Calculated properties

We ran DSH on KInS2 [I-4m2] and found that its calculated band gap is 3.38 eV.
When ZrZnGa2 [P4/mmm] (at 1.5 GPa) is calculated with SevenNet-0 (machine-learned potential) (remark: without LO-TO splitting), the highest Γ-point phonon frequency is 206 cm⁻¹.
When monoclinic Ti2HgI4 [C2/m, no. 12] is calculated with HSE06 (remark: doubtful), the calculated band gap is 0.41 eV.
When trigonal BaLaIr [P3m1, no. 156] is calculated with PET-MAD-S 1.6 (machine-learned potential), the ΔEf is -0.46 eV atom⁻¹.
We ran r²SCAN on trigonal Al6P3As2Sb [P3m1, no. 156] (using the Ga6P3As2Sb cell parameters) and found that its mean nearest-neighbour (NN) spacing is 2.411 Å and its average of the 4 shortest interatomic distances from the Al site is 2.444 Å.
When tetragonal Cs2K2OIBr [I4mm, no. 107] (using the Cs2Rb2OIBr cell parameters) is calculated with evGW0@PBEsol, the calculated minimum direct band gap is 3.070 eV.
We ran HSE06 on tetragonal Cs2GeCl5I [I4mm, no. 107] (under biaxial strain of +1.5% in the (110) plane, other dimensions fixed) and found that its calculated minimum direct band gap is 2.259 eV.
We ran HSE06 on tetragonal LaSb2O4I [P4/mmm, no. 123] and found that its wavenumber of the lowest-lying optical phonon at the Brillouin zone centre (negative if imaginary) is -39.84 cm⁻¹.
We ran optB86b-vdW on orthorhombic HfTaN [Cmmm, no. 65] and found that its mean density of states in a window of roughly ±0.2 eV centred on EF is 0.506 states/eV per atom.
We ran r²SCAN+SOC on Zr6CN5 [P-3m1] and found that its average volume per atom is 12.2 Å³/atom.
When monoclinic Fe10SiGe [C2/m, no. 12] is calculated with SevenNet-l3i5 (machine-learned potential), the transverse elastic wave velocity in the polycrystal is 2.749 km s⁻¹ and the ΘD (elastic) is 408.7 K.
When trigonal KLaSnF6 [P3, no. 143] is calculated with PET-MAD-S 1.6 (machine-learned potential), the ΔEf is -3.49 eV atom⁻¹.
When monoclinic Sc2GaAlN4 [P2/m, no. 10] (under uniaxial strain of +2% in the [100] direction) is calculated with r²SCAN, the total energy per atom referenced to zero strain is 4.075 meV per atom and the longitudinal stress in uniaxial tension (+) or compression (−) is 6.453 GPa.
When orthorhombic In3Al2P4N [Imm2, no. 44] is calculated with PET-OMAD-S (machine-learned potential), the average volume per atom is 20.8 Å³/atom.
When tetragonal ZrNbP [I4/mmm, no. 139] is calculated with r²SCAN+SOC, the average volume per atom is 17.3 Å³/atom. As measured, ZrNbP (Pnma) has a volume of 17.08 Å³/atom (diffraction).
We ran LDA on Rh3Ag2Sb [P-3m1] (+1.2% biaxial strain in the (0001) plane) and found that its calculated band gap is 0.00 eV.
We ran MACE-MPA-0 (machine-learned potential) on hexagonal Pd2Te [P63/mmc, no. 194] and found that its average volume per atom is 19.8 Å³/atom.
When PbSi3 [Fmm2] is calculated with r²SCAN, the ΘD (elastic) is 304.6 K.
We ran r²SCAN+D3(BJ) on Zr2PSe2 [C2/m] and found that its a is 6.459 Å, its unit-cell edge length b is 3.731 Å, its c lattice constant is 9.478 Å, its density ρ is 5.545 g cm⁻³, its mean nearest-neighbour (NN) spacing is 2.657 Å and its Se–neighbour distance averaged over the 3 closest atoms is 2.687 Å.
We ran HSE06 on AuLi4 [I4/mmm] (on the lattice of AuMg4) (remark: doubtful: it relaxed to a cell whose proportions differ from the given one's by over 8%) and found that its wavenumber of the lowest-lying optical phonon at the Brillouin zone centre (negative if imaginary) is 63.52 cm⁻¹.
We ran SevenNet-l3i5 (machine-learned potential) on monoclinic CdHg4S3Te2 [Cm, no. 8] and found that its ΔEf is -0.19 eV atom⁻¹.
When hexagonal TaRhCo [P63/mmc, no. 194] is calculated with HSE06, the mean density of states in a window of roughly ±0.2 eV centred on EF is 0.689 states/eV per atom, the shear modulus (VRH average) is 104.0 GPa, the VRH-averaged elastic modulus E is 277.5 GPa, the C11 is 469.4 GPa, the C12 is 234.3 GPa and the C13 is 160.7 GPa.
When cubic V2MoCr [Fm-3m, no. 225] is calculated with MACE-MPA-0 (machine-learned potential), the ΔEf is -0.07 eV atom⁻¹.
We ran HSE06 on tetragonal ScPtRhZn [I-4m2, no. 119] (remark: without LO-TO splitting) and found that its highest Γ-point phonon frequency is 259 cm⁻¹.
When cubic CaAg5 [F-43m, no. 216] is calculated with TPSS (remark: doubtful: it includes the strain energy of another functional's geometry), the ΔEf is -0.13 eV atom⁻¹.
When Sc2MnAuC [P4/mmm] (at 4 GPa) is calculated with PBEsol (remark: not the ground state; without LO-TO splitting), the highest Γ-point phonon frequency is 807 cm⁻¹.
We ran HSE06 on purple plague (AuAl2) [Fm-3m, no. 225] (-1.2% equibiaxial strain in (001)) and found that its mean density of states in a window of roughly ±0.2 eV centred on EF is 0.263 states/eV per atom, its ⟨vF⟩ is 12.32 10⁵ m/s, its total energy per atom referenced to zero strain is 1.069 meV per atom and its direction-averaged in-plane stress σip (positive for tension) is -1.079 GPa.
When calcite (CaCO3) is calculated with PBEsol (remark: without LO-TO splitting), the highest Γ-point phonon frequency is 1432 cm⁻¹. Experimentally, CaCO3 (calcite, R-3c) has a highest zone-centre phonon of 1440 cm⁻¹ (powder, film, micro-Raman).
When cubic Li3Sb [Fm-3m, no. 225] is calculated with PBE0, the calculated band gap is 1.77 eV. Experimentally, it has a band gap of 1.25 eV (β).
When β-PbO2 [P42/mnm, no. 136] (+1.5% equibiaxial strain in (110)) is calculated with r²SCAN+SOC, the average volume per atom is 14.4 Å³/atom. Measurements on unstrained PbO2 (P42/mnm) find a volume of 13.88 Å³/atom (diffraction).
We ran SevenNet-l3i5 (machine-learned potential) on NaMgAgF6 [P312] (on the lattice of NaMgCuF6) and found that its wavenumber of the lowest-lying optical phonon at the Brillouin zone centre (negative if imaginary) is 114.3 cm⁻¹.
We ran HSE06 on w-BN [P63mc, no. 186] (remark: without LO-TO splitting) and found that its highest Γ-point phonon frequency is 1156 cm⁻¹. When BN (hexagonal, P63/mmc) is measured, the highest zone-centre phonon is 1370 cm⁻¹ (Lorentz oscillator parameters from literature infrared data).